DFT results

DFT-PBEsol predicts that CoPt₂Ni (Cmmm) ((010) biaxial strain, ε = +2%) has a magnetic moment per atom of 0.89 μB per atom.

SCAN gives CoIr (P3̄m1) a magnetic moment per atom of 0.97 μB per atom.

SCAN gives Hf₂TiVN₄ (Cmmm) ((001) biaxial strain, ε = +1%) (remark: doubtful) a magnetic moment per atom of 0.19 μB per atom.

RPBE predicts that Y₂Fe₂AlSb (Amm2) has a magnetic moment per atom of 0.46 μB per atom.

RPBE predicts that a two-dimensional structure of VS₂ (-1.5% in-plane uniaxial strain perpendicular to the shortest lattice vector) has a magnetic moment per atom of 0.32 μB per atom.

DFT (LDA) predicts that Cr₃NiBi₄ (P3̄m1) has a magnetic moment per atom of 1.29 μB per atom.

DFT (LDA) predicts that Cr5Te8 (C2/m) (+2% biaxial strain in the (001) plane) has a magnetic moment per atom of 0.63 μB per atom. Experiment gives unstrained CrTe1.6 (alloy, C2/m) a saturation moment per atom of 0.9231 μB (saturation magnetization).

WC predicts that ErAgSn (F-43m) has a magnetic moment per atom of 0.86 μB per atom.

DFT-PBEsol predicts that Fe5Pt3Ni2 (P4/mmm) has a magnetic moment per atom of 1.59 μB per atom.

DFT (LDA) predicts that MnFeCo₃Ni₃ (P4̄m2) ((001) biaxial strain, ε = +1.2%) has a magnetic moment per atom of 1.27 μB per atom.

PBE+U gives Eu₃GeSi (Cmmm) a magnetic moment per atom of 4.45 μB per atom.

PBE+U gives a two-dimensional structure of NiSnO₂Cl₂ a magnetic moment per atom of 0.33 μB per atom.